Simulation summary

We ran HSE06 on YTiSbO6 (Pna21, No. 33) and found that its V/N is 11.6 Å3/atom. We ran r²SCAN on MgZnGa2 (Pnma, No. 62) and found that its V/N is 17.3 Å3/atom. When AcPd2Si2 (C2/c, No. 15) is calculated with r²SCAN, the V/N is 20.0 Å3/atom. When RbAu2AsS4 (I222, No. 23) is calculated with r2SCAN+rVV10, the V/N is 26.2 Å3/atom. We ran r²SCAN on LaRhCd3 (P21/m, No. 11) and found that its V/N is 22.6 Å3/atom. We ran r2SCAN+rVV10 on BaCuSiTe3 (Pc, No. 7) and found that its V/N is 31.0 Å3/atom. We ran r²SCAN on SrCa4O5 (C2/m, No. 12) and found that its V/N is 14.5 Å3/atom. When MgBeTe2 (I-42d, No. 122) is calculated with HSE06, the V/N is 27.5 Å3/atom. We ran r2SCAN0 on calcium ferrite-type MgAl2O4 (Pnma, No. 62) and found that its V/N is 8.4 Å3/atom. In experiments on MgAl2O4 (Fd-3m), the volume is 9.87 Å³/atom (diffraction). When BaIn2P2 (P63/mmc) is calculated with r2SCAN+rVV10, the V/N is 27.7 Å3/atom. Experiment gives BaIn2P2 (P21/m) a volume of 26.92 Å³/atom (90 K, diffraction). We ran HSE06 on CaSnF4 (P4/mmm, No. 123) and found that its V/N is 15.1 Å3/atom. When Y3Cu4Si4 (Immm) is calculated with r²SCAN, the V/N is 16.7 Å3/atom. We ran r2SCAN+rVV10 on Sr2ZnSbP (Cmc21, No. 36) and found that its V/N is 28.8 Å3/atom. When zircon-type BiVO4 is calculated with r²SCAN, the V/N is 14.3 Å3/atom. Measurements on BiVO4 (I41/amd) find a volume of 14.63 Å³/atom (diffraction). We ran r²SCAN on GdRuSn (P-62m, No. 189) and found that its V/N is 21.3 Å3/atom. When Sc3AlC4 (Cm) is calculated with r²SCAN, the V/N is 12.8 Å3/atom.